Computed values

We ran HSE on MnReAl10 [Imm2] and found that its E_f is -0.04 eV per atom.
We ran vdW-DF-C09 on Hg6Se4TeS [Cm] and found that its E_f is -0.22 eV per atom.
When HfZr2Al [P4/mmm] is calculated with vdW-DF-cx (remark: doubtful: it includes the strain energy of another functional's geometry), the E_f is -0.29 eV per atom.
We ran HSE on CaS3 [Aea2] and found that its E_f is -1.04 eV per atom.
We ran GGA-PBEsol on Pb4Be2S3Se3 [C2/m] and found that its E_f is -0.46 eV per atom.
We ran optB88-vdW on AuInTe2 [P1] (remark: doubtful: it includes the strain energy of another functional's geometry) and found that its E_f is -0.12 eV per atom.
We ran HSE on MgPb4S4Se [C2/m] and found that its E_f is -0.74 eV per atom.
When Cd2ZnSeTe2 [Cm] is calculated with r²SCAN, the E_f is -0.63 eV per atom.
When LaFBrI [R3m] is calculated with PET-MAD-S 1.6+D3(BJ) (machine-learned potential), the E_f is -3.06 eV per atom.
When MgZrGa6 [P4/mmm] is calculated with optB86b-vdW, the E_f is -0.27 eV per atom.
We ran r²SCAN on ScVO3 [R3c] and found that its E_f is -3.22 eV per atom.
When Zr2PtAl3 [Cmmm] is calculated with GGA-PBEsol, the E_f is -0.68 eV per atom.
When vacancy-ordered double perovskite Cs2ZrBr6 is calculated with HSE, the E_f is -1.90 eV per atom. Experimentally, it has a formation enthalpy of -1665 kJ/mol, or -1.917 eV/atom (298 K).
When TaCoCuAl [Pmm2] is calculated with SOGGA, the E_f is -0.04 eV per atom.
When Ba2LuPO6 [Fm-3m] is calculated with HSE (remark: doubtful: it includes the strain energy of another functional's geometry), the E_f is -2.84 eV per atom.
We ran PET-OMAD-S (machine-learned potential) on Pt4Hg [R-3m] and found that its E_f is 0.05 eV per atom.
When V5RhGa2 [P-4m2] is calculated with r²SCAN, the E_f is -0.40 eV per atom.
When NbSn2 [I4/mcm] is calculated with r²SCAN, the E_f is -0.08 eV per atom.
We ran GGA-PBEsol on ordered HgS0.25Te0.75 [Pmm2] and found that its E_f is -0.14 eV per atom.
When BeZnTe2 [Pmn21] is calculated with PET-OMat-S+D3(BJ) (machine-learned potential), the E_f is -0.34 eV per atom.
We ran GGA-PBEsol on K2MgTe2 [Ibam] and found that its E_f is -1.02 eV per atom.
We ran HSE on Y3AgAl3Si2 [P-62m] and found that its E_f is -0.66 eV per atom.
We ran LDA on GeBi2Te4 [R-3m] and found that its E_f is -0.16 eV per atom. Experimentally, it has a formation enthalpy of -149.8 kJ/mol, or -0.2218 eV/atom (powder, 298 K, EMF of concentration cells).
We ran MS-B86bl on Cs2ZnF5 [P4/mmm] and found that its E_f is -2.16 eV per atom.
We ran RPA@PBEsol on VMn3 [Pm-3m] (remark: doubtful: it includes the strain energy of another functional's geometry) and found that its E_f is 0.09 eV per atom.
When Co2Al2PbSi [Imma] is calculated with GGA-PBEsol, the E_f is -0.17 eV per atom.
We ran GGA-PBEsol on ordered GaP0.8As0.2 [R3m] and found that its E_f is -0.39 eV per atom.
When RbAuSeSO8 [P1] is calculated with mBEEF, the E_f is -1.19 eV per atom.
We ran r²SCAN+D3(BJ)-ATM on MgGeBi2 [I-42d] and found that its E_f is 0.06 eV per atom.
When Cd3Pd3Zn2 [Immm] is calculated with PET-MAD-S 1.6 (machine-learned potential), the E_f is -0.38 eV per atom.
We ran r²SCAN on K2LiInBr2Cl4 [P1] and found that its E_f is -1.80 eV per atom.
When HfPb2O6 [P-31m] is calculated with MACE-MPA-0+D3(BJ) (machine-learned potential), the E_f is -1.85 eV per atom.